Calculated properties

VSn3S8, atomically thin sheet by PET-OMat-S (machine-learned potential) -> formation enthalpy -0.4 eV atom⁻¹
HfZrSi2O8 (C222) by DFT (PBEsol) -> formation enthalpy -3.0 eV atom⁻¹
BiSbS3 (Cm) by MACE-MPA-0 (machine-learned potential) (remark: doubtful: it includes the strain energy of another functional's geometry) -> formation enthalpy -0.2 eV atom⁻¹
Re2SSe2Te (P3m1) by r²SCAN+rVV10 (remark: doubtful: it includes the strain energy of another functional's geometry) -> formation enthalpy -0.1 eV atom⁻¹
TaTiS2Se2 (P3m1) by vdW-DF2 (remark: doubtful: it includes the strain energy of another functional's geometry) -> formation enthalpy -1.0 eV atom⁻¹
BaZr2O5 (C2/m) by DFT (PBE) -> formation enthalpy -3.3 eV atom⁻¹
Sn7Ge3Si6 (Pm) by r2SCAN meta-GGA -> formation enthalpy 0.2 eV atom⁻¹
Mn2CuAgIn8 (P422) by MACE-MPA-0 (machine-learned potential) -> formation enthalpy 0.0 eV atom⁻¹
ZnCdGaIn3O8 (R3m) by r2SCAN meta-GGA -> formation enthalpy -1.7 eV atom⁻¹
CdSnO2 (P4/nmm) by MACE-MPA-0 (machine-learned potential) (remark: doubtful: it includes the strain energy of another functional's geometry) -> formation enthalpy -1.1 eV atom⁻¹
B3NPAs (P3m1) by PET-MAD-S 1.6 (machine-learned potential) -> formation enthalpy -0.1 eV atom⁻¹
MgCd2Se3 (P3m1), 17% unlike-species pairs, P3m1 ordering by rSCAN (remark: doubtful: it includes the strain energy of another functional's geometry) -> formation enthalpy -1.0 eV atom⁻¹
Hf2N2O (Cmc2_1) by PW91 (remark: doubtful: it includes the strain energy of another functional's geometry) -> formation enthalpy -2.0 eV atom⁻¹
CuPbAl2S5 (P3m1) by SevenNet-0 (machine-learned potential) (remark: doubtful: it includes the strain energy of another functional's geometry) -> formation enthalpy -0.6 eV atom⁻¹
ScNbO4 (Cmmm) by r2SCAN meta-GGA -> formation enthalpy -3.4 eV atom⁻¹
Mo3Sb2 (R-3m) by r2SCAN meta-GGA -> formation enthalpy 0.1 eV atom⁻¹
Cr7MoN8 (Cm) by MACE-MPA-0 (machine-learned potential) -> formation enthalpy -0.5 eV atom⁻¹
HfSi3O8 (R3m) by revPBE -> formation enthalpy -2.7 eV atom⁻¹
Cu2GaN2I (I-4m2) by SevenNet-l3i5 (machine-learned potential) -> formation enthalpy 0.3 eV atom⁻¹
NiAs-type BeS by r2SCAN meta-GGA -> formation enthalpy -0.7 eV atom⁻¹; vs observed: BeS (zincblende, F-43m): formation enthalpy -56 kcal/mol (298.15 K, solution calorimetry)
SrO (P63/mmc), started as P63/mmc by DFT-LDA -> formation enthalpy -3.0 eV atom⁻¹; vs observed: SrO (Fm-3m): formation enthalpy -592 kJ/mol (298 K, Kubaschewski thermochemical tables)
Ba3ZrTi2S9 (P4mm) by r2SCAN meta-GGA -> formation enthalpy -2.0 eV atom⁻¹
Cr3TaCN3 (P3m1) by SCAN (remark: doubtful: it includes the strain energy of another functional's geometry) -> formation enthalpy -0.5 eV atom⁻¹
BeSiN2 (P-6m2) by WC (remark: doubtful: it includes the strain energy of another functional's geometry) -> formation enthalpy -0.2 eV atom⁻¹
β-SbO2 (C2/c) by MS2 (remark: doubtful: it includes the strain energy of another functional's geometry) -> formation enthalpy -1.6 eV atom⁻¹; vs observed: Sb2O4 (orthorhombic, Pna21): formation enthalpy -214 kcal/mol, or -1.55 eV/atom (298 K)
1T'-TaTe2 by r2SCAN meta-GGA (remark: doubtful: it includes the strain energy of another functional's geometry) -> formation enthalpy -0.4 eV atom⁻¹
Al3As2Sb (I-4m2) by AM05 -> formation enthalpy -0.3 eV atom⁻¹
AuCuSn2 (P-3m1) by DFT (PBEsol) -> formation enthalpy -0.2 eV atom⁻¹
SrCd3Se4 (Pm-3m) by PET-OMat-S (machine-learned potential) -> formation enthalpy -0.8 eV atom⁻¹
HfTi3Si4 (Pm) by DFT (PBEsol) (remark: doubtful: it includes the strain energy of another functional's geometry) -> formation enthalpy -0.8 eV atom⁻¹
TaS (Pnma) by MS2 (remark: doubtful: it includes the strain energy of another functional's geometry) -> formation enthalpy -0.7 eV atom⁻¹
HgSb3 (I4/mmm) by vdW-DF-cx -> formation enthalpy 0.1 eV atom⁻¹